hybrid DFT (HSE06) run on InI (indium monoiodide) in Cmcm (remark: of the electrons alone, at long wavelengths) finished: refractive index = 2.74, birefringence = 0.151
r2SCAN+D4 run on D019 Sc3In finished: net magnetic moment = 0.47 μB/atom; vs experimental value: saturation moment per atom 0.0413 μB
r2SCAN+rVV10 run on CrCl3 in C2/m finished: spin moment of Cr = 2.70 μB; vs experimental value: CrCl3 (R-3): ordered moment 2.86 μB (for Cr, at 5.5 K, by neutron diffraction, on a single crystal)
r2SCAN0 run on PbO in P4/nmm finished: theoretical band gap = 3.25 eV; vs experimental value: band gap 1.92 eV (α-PbO litharge, tetragonal)
r2SCAN+rVV10 run on Ag2 Lu1 in I4/mmm finished: lattice constant a = 3.610 Å, lattice constant c = 9.070 Å; vs experimental value: a = 3.628, c = 9.113 Å (MoSi2 type)
BLYP run on CeB4 (cerium tetraboride) in P4/mbm finished: volume = 10.8 Å³/atom; vs experimental value: volume 10.62 Å³/atom (diffraction)
r2SCAN-L run on Bi1 Cs1 Ge1 S4 in P2_1/c finished: lattice constant a = 6.629 Å, lattice constant b = 6.943 Å, lattice constant c = 19.217 Å, cell angle β = 111.86 degrees
DFT (r2SCAN) run on fluorite cadmium difluoride finished: cohesive energy = 3.44 eV per atom; vs experimental value: cohesive energy 3.32 eV per atom (heats of formation)
PBE+D3, Reuss's bound, as under hydrostatic pressure run on rhombohedral elemental antimony in R-3m finished: bulk modulus = 44 GPa; vs experimental value: bulk modulus 38.2 GPa (rhombohedral)
r2SCAN+D3 run on monoclinic molybdenum(IV) oxide in P2_1/c finished: volume = 10.9 Å³/atom; vs experimental value: volume 10.83 Å³/atom (diffraction)
r2SCAN+D4 run on chalcopyrite TlCuSe2 finished: lattice constant a = 5.866 Å, lattice constant c = 11.794 Å; vs experimental value: a = 5.844, c = 11.65 Å (chalcopyrite, 298 K, low-temperature form)
SCAN run on Cl2 Cu3 H6 Mg1 O6 in P-3m1 finished: lattice constant a = 6.206 Å, lattice constant c = 5.760 Å; vs experimental value: a = 6.273, c = 5.747 Å (293 K, diffraction)